Computed values

the reaction C2* → 2 C* on Ru(0001) precovered with 11.8 F per nm² (1.02 nm² cell) was studied in rev-vdW-DF2 (remark: this method missed its lab check on clean surfaces' barriers; the barrier may be too high, as the path starts above the reactants' lowest state), where its Ea,rev (from separately adsorbed products) equals 1.85 eV and its coverage-induced shift of the transition-state energy from its clean-surface value, both relative to the gas phase equals 2.92 eV.
Within HSE06-D3(BJ)//r²SCAN+rVV10, the reaction O-[C3H9Si]* + TaCl5 → O-TaCl4* + [C3H9Si]Cl at a full inhibitor layer of (dimethylamino)trimethylsilane (bound by SiMe3(NMe2) + H* → SiC3H9* + C2H7N; 2.8 per nm²), less one molecule per cell, on amorphous SiO2 with 4.1 OH/nm² (simulation cell cross-section 1.45 nm²) (remark: not checked against measurements; one patch of a glass that a learned potential made; the slab has a lower form) is found to have an energy of the transition state with respect to the separated reactants of 0.88 eV, a ΔE‡ (from the adsorbed state) of 1.82 eV, a reaction energy to the adsorbed products, relative to the separated reactants of -0.31 eV and a reaction energy between isolated reactants and isolated products of -0.46 eV.
the gas-phase reaction Zr(SiMe3)Cl3 → ZrCl3 + SiMe3 was studied in a collision-limit estimate on ωB97M(2)//PBE0-D3(BJ) (remark: not checked against measurements), where its upper-limit estimate of log10(k∞ / s⁻¹) at T = 200 °C equals -6.6, its upper-limit estimate of log10(k∞ / s⁻¹) at T = 300 °C equals -2.1 and its upper-limit estimate of log10(k∞ / s⁻¹) at T = 400 °C equals 1.1.
Ir(CH2CHCH2)_ads → Ir_ads + CH2CHCH2_ads on iridium (211) was studied in RPBE//rev-vdW-DF2, where its activation energy (Ea) relative to the adsorbed reactant state equals 1.24 eV.
A surface O atom (bonded to 2 H and 2 Hf; donating an H bond to O; 0.5 Å below the adsorbate-free surface's top heavy atom) beside reacted SOCl2 (split into ClOS (on Hf and O) and Cl (on Hf)) on hydroxylated monoclinic HfO2(-111), with 2.3 terminal OH and 2.3 bridging OH per nm² (coverage 0.76 per nm²) was studied in r²SCAN+rVV10 (remark: other products may be lower), where its distance from O to its nearest bonded H neighbour equals 0.98 angstrom, its longest O–H bond length equals 0.99 angstrom, its distance from O to its nearest bonded Hf neighbour equals 2.28 angstrom, its longest O–Hf bond length equals 2.47 angstrom and its H···O distance of the donated hydrogen bond equals 1.74 angstrom.
the gas-phase protolysis Mo(CH2CHCH2)Cp(CO)2 + HCOOH → Mo(HCOO)Cp(CO)2 + CH3CHCH2 was studied in ωB97X-D3(BJ), where its first reactant's reacting Mo–C bond length equals 2.20 angstrom, its MBO of the reacting Mo–C bond in reactant 1 equals 1.98, its Hirshfeld charge of Mo in the first reactant equals 0.38 e, its bond distance d(H–O) (reactant 2, reacting bond) equals 0.97 angstrom and its MBO(H–O) for the reacting bond in the second reactant equals 0.95.
gaseous PtO3 (name: platinum trioxide) was studied in ωB97M-V//ωB97X-D3(BJ) (remark: not checked against measurements), where its electron affinity at the fixed neutral geometry equals 3.10 eV, its adiabatic electron affinity equals 3.26 eV and its anion vertical electron detachment energy (VEDE) equals 3.46 eV.
single Sn atom on Se-deficient freestanding monolayer 1H-MoSe2, one Se atom removed from the top surface (transition state for permeation through the layer) was studied in r²SCAN+rVV10, where its atom height above the monolayer mid-plane equals 0.87 angstrom, its QTAIM charge of Sn equals 0.37 e, its Hirshfeld spin population of Sn, N↑ − N↓ equals 0.08 μB, its total spin magnetic moment equals 0 μB, its shortest tin–molybdenum distance equals 2.56 angstrom and its shortest tin–selenium distance equals 2.73 angstrom.
Within GGA-PBEsol, B19 MoIr in Pmma is found to have a cell parameter a of 4.4115 angstrom, a b lattice parameter of 2.7468 angstrom and a unit-cell parameter c of 4.7935 angstrom. In the lab, it shows a = 4.429, b = 2.752, c = 4.804 Å (diffraction, on the paper's own axes).
substitutional Rh on the W site in amorphous Ru46W28N26 (averaged over the different sites) was studied in r²SCAN (remark: a learned potential made the glass), where its QTAIM charge of Rh equals 0.09 e, its Bader region volume of the Rh atom equals 14.4 Å^3, its magnetic moment per Rh atom equals 0.0 μB and its nearest-neighbour distance from Rh equals 2.05 angstrom.
the In–La pair (neutral atoms, isolated) (lowest electronic state found, relative to the separated-atom limit) was studied in scalar-relativistic CCSD(T) (remark: not checked against measurements), where its V(r = 2.8 Å) equals -1.099 eV.
SiN* + * → N* + Si* on Mo(321), with * a surface site was studied in r²SCAN+rVV10//rev-vdW-DF2 (remark: not checked against measurements), where its reaction energy at infinite separation of the adsorbed species equals -0.51 eV.
A Cl atom (bonded to Ta, and to Al of the surface; one of 4 alike) of intact adsorbed TaCl5 on clean (110)-oriented NiAl surface (adsorbate coverage of 1.08 per nm²) was studied in r²SCAN ΔSCF on r²SCAN+rVV10 geometries (remark: not checked against measurements), where its Cl 2p3/2 core-electron binding energy (CEBE) shift vs. isolated TaCl5 (Cl attached to Ta, 2.32 Å from the adjacent heavy atom), with the work function of the surface without adsorbate added equals -1.79 eV, its initial-state part of the Cl 2p3/2 shift (relative to Cl bonded to Ta in gaseous TaCl5, 2.32 Å from its heavy neighbour, after adding the adsorbate-free surface's work function) equals 0.48 eV and its final-state (screening) part of the Cl 2p3/2 shift (relative to Cl bonded to Ta in gaseous TaCl5, 2.32 Å from its heavy neighbour, after adding the adsorbate-free surface's work function) equals -2.27 eV.
An O atom (neighbours Zn at 1.96 Å (which has 4 O), Zn at 1.98 Å (4 O), In at 2.05 Å (4 O); 2.93 Å from the defect) at an O vacancy (charge +2; the missing O was bonded to 1 In and 2 Zn; nearest metals Zn at 1.9 Å, Zn at 2.3 Å, In at 2.4 Å, Zn at 3.3 Å and In at 3.3 Å) in a-InGaZnO4 obtained at a quenching rate of 270 K ps⁻¹ (spectral broadening 1 eV, measured ZnO peak used as the energy calibration standard) was studied in r²SCAN with a full core hole (remark: not checked against measurements; a learned potential made the glass), where its cross section at the 1st of 4 maxima in the O K-edge NEXAFS spectrum equals 0.83 Mb, its O K-edge absorption cross section at the 2nd of 4 peaks equals 0.68 Mb, its oxygen K-edge X-ray absorption cross section at peak 3 of 4 equals 0.53 Mb and its O K-edge XAS peak cross-section (peak 4 of 4) equals 0.51 Mb.
Within r²SCAN molecular dynamics, one impact of a neutral 25 eV F atom on clean W(110) surface (incident along the normal, on a line that passes 0.87 Å from W at the top and 0.84 Å from W 2.1 Å below the top, slab at 0 K) (remark: one trajectory, not a mean) is found to have a maximum F penetration depth (measured from the highest target atom, negative above it) of -0.68 angstrom, a shortest distance reached between the projectile and any tungsten atom of 1.30 angstrom and a maximum recoil energy Er,max of W slab atoms of 4.43 eV.
Within PBEsol + Kubo-Greenwood, Hf2Si (amorphous) (static configuration from a melt quench) (remark: the same calculation in r2SCAN missed its lab check on glasses; not fully relaxed; a learned potential made the glass) is found to have a residual resistivity ρ0 of 191 uOhm cm.
Within r²SCAN, the FCC Au grain boundary (Σ17, symmetric tilt, rotation axis [001], boundary plane (410)) (remark: not checked against measurements) is found to have a work of separation per unit area of 1.73 J/m².
Within HSE, a defect pair of a missing N atom and N-site C (V_N–C_N) in wurtzite AlN in P63mc (charge +3, spin 1/2, about Cs symmetry, nucleus: C with 4 Al at 1.89 to 2.08 Å, part of the defect and with the most spin) is found to have an isotropic ¹³C hyperfine coupling constant of 24.5 MHz, a b(¹³C) (where A∥ = a + 2b) of 55.5 MHz, a Voronoi spin population of the atom of 0.640 electrons, a s-orbital spin population in the atom's PAW sphere of 0.015 electrons and a Np↑ − Np↓ in the atom's PAW sphere of 0.324 electrons.
the gas-phase fragmentation [CF3CHFCF3]⁺ → [CF3CHF]⁺ + CF3 (parent molecule: 1,1,1,2,3,3,3-heptafluoropropane) was studied in ωB97M-V//ωB97X-D3(BJ) (remark: not checked against measurements), where its D(0 K) equals 1.30 eV.
Within ωB97M-V//ωB97X-D3(BJ), gaseous Ru(allyl)(CO) (name: (allyl)(carbonyl)ruthenium) is found to have an E(cation//cation) − E(cation//neutral) of -0.65 eV.
Al-site Si at the [1-10] symmetric tilt Σ3 (111) grain boundary in CsCl-type IrAl (A = 0.62 nm² per solute) was studied in r²SCAN (remark: not checked against measurements; the fracture surfaces are metastable), where its solute-induced change in the work of separation per solute atom in the Rice-Wang model, lowest-energy site on either fracture surface (negative = embrittling) equals -0.65 eV, its W_sep(segregated) − W_sep(clean), solute at the lowest-energy site on either fracture surface equals -0.17 J/m² and its surface segregation energy from a substitutional site in bulk IrAl, solute at its most stable site on either fracture surface (negative if bound) equals -1.71 eV.
the (31-41) TB in h.c.p. Ti was studied in RPBE (remark: not checked against measurements; the work of separation may be too high; may not be converged; may depend on the cell's size; the boundary is a wide layer), where its work of separation per unit area equals 3.18 J/m².
An In atom (bonded to N and 2 C) of gaseous (bis(trimethylsilyl)amido)diethylindium (InEt2(hmds)) (free molecule) was studied in RPBE ΔSCF on r²SCAN+rVV10 geometries (remark: its lab check passed, but lacked some of these elements; its calibration, in a metal, may not carry over), where its binding energy Eb of the indium 3d5/2 level with respect to the vacuum level on a scale anchored to one measured peak equals 450.14 eV.
Within HSE06 (partly with r²SCAN force constants) + T-matrix and Boltzmann transport, C-site Ge (Ge_C) in 4H-SiC in P63mc (4H polytype, C(h) site, q = +1, 1 unpaired electron, no phonon-carrier scattering, directionally averaged) (remark: the same calculation in r2SCAN missed its lab check on dopants that give free carriers; the defect's scattering is probably a little low; leaves out scattering by the defect's spin or reorientation; rough, as its electronic state depends on the k-points; the force constants are rough) is found to have a κL at 300 K with 1 × 10¹⁷ defects/cm³ of 466 W m-1 K-1, a phononic thermal conductivity at 300 K with 1 × 10¹⁸ defects per cubic centimeter of 427 W m-1 K-1, a lattice thermal conductivity (LTC) with 1 × 10^19 defects/cm^3 at T = 300 K of 306 W m-1 K-1 and a κ_latt(300 K) at a defect concentration of 1×10²⁰ cm⁻³ of 144 W m-1 K-1.
layered hexagonal (held flat) GaN with Gd on 33.3% of the cation sites (stress-free, one quasi-random Ga32Gd16N48 cell) was studied in HSE06 on r²SCAN+rVV10 geometries (remark: not checked against measurements), where its energy relative to the wurtzite phase equals 278.1 meV per formula unit.
V_N–Sb_B pair in isolated 1L h-BN was studied in r²SCAN+rVV10 + spin-orbit coupling (remark: the conduction band edge is a weakly bound state; such values missed their lab check), where its (+1/0) level's depth below the conduction band minimum equals 4.14 eV and its (0/-1) level's depth below the conduction band minimum equals 2.00 eV.
a neutral Pd atom interacting with a second neutral Pd atom in vacuum (lowest-energy electronic state found) was studied in scalar-relativistic r²SCAN, where its energy of the second-lowest electron configuration found relative to the lowest at r = 0.45 Å equals 0.01 eV, its energy of the second-lowest electron configuration found relative to the lowest at r = 0.5 Å equals 0.66 eV, its energy of the second-lowest electron configuration found relative to the lowest at r = 0.6 Å equals 0.78 eV, its energy of the second-lowest electron configuration found relative to the lowest at r = 0.7 Å equals 0.03 eV, its energy of the second-lowest electron configuration found relative to the lowest at r = 0.8 Å equals 0.39 eV and its energy of the second-lowest electron configuration found relative to the lowest at r = 0.9 Å equals 0.01 eV.
O-site N (N_O) in wurtzite ZnO in P63mc (each chemical potential set to the energy per atom of the pure element) was studied in rev-vdW-DF2 with HSE06 band edges (remark: not checked against measurements), where its formation energy for EF in the middle of the band gap equals 4.65 eV and its thermodynamically stable charge state at EF = E_VBM + Eg/2 equals 0.00 e.
The reaction [C4H10O3P]H* + Ru(EtCp)2 → [C4H10O3P]Ru(EtCp)* + EtCpH (Ru(EtCp)2 = bis(ethylcyclopentadienyl)ruthenium) at a full inhibitor layer of butylphosphonic acid (bound by BuPO3H2 + OH* → PC4H10O3* + H2O; 4.5 per nm²), less one molecule per cell, on hydroxylated monoclinic ZrO2(-111), with 4.5 bridging OH per nm² (1.33 nm² cell) was studied in ωB97M-V//r²SCAN+rVV10 (remark: not checked against measurements; from a constrained structure, not a true saddle; the reference layer relaxed to a lower form), where its energy of the transition state with respect to the separated reactants equals 2.29 eV and its ΔE‡ (from the adsorbed state) equals 3.42 eV.
Within HISS, a near-interface O vacancy with N incorporated in an amorphous Al2O3/bixbyite In2O3(001) stack (in bixbyite In2O3, 0.0 Å from interface 1) (remark: one site in one model; shallow levels aren't counted; includes a wider rearrangement of the stack) is found to have a thermodynamically stable charge state q at EF = Ev of bixbyite In2O3 of 3 e and a stable charge state with the Fermi level at the conduction band minimum of bixbyite In2O3 of -1 e.
Within GGA-PBEsol, B-substituted wurtzite AlN (8.33% cation-site substitution) ((0001)-oriented film at +1% biaxial strain, single Al44B4N48 special quasirandom structure, monodomain) (remark: the same calculation in r2SCAN+rVV10 missed its lab check) is found to have an effective piezoelectric coefficient d33,f of a clamped film along the film normal of 5.15 pm/V.
Within r²SCAN+rVV10, the etch step CH3Cl(g) → CH3 (on 1 O and 1 Sr) + Cl (on 2 Sr) (CH3Cl breaking its C-Cl bond) on SrTiO3(001) (tetragonal phase, SrO termination, no adsorbates) (1.21 nm^2 surface supercell) (remark: not checked against measurements) is found to have a ΔE‡ relative to the adsorbed state of 1.05 eV, an ETS − E_separated reactants of 0.58 eV and an energy barrier for the back reaction of 2.49 eV.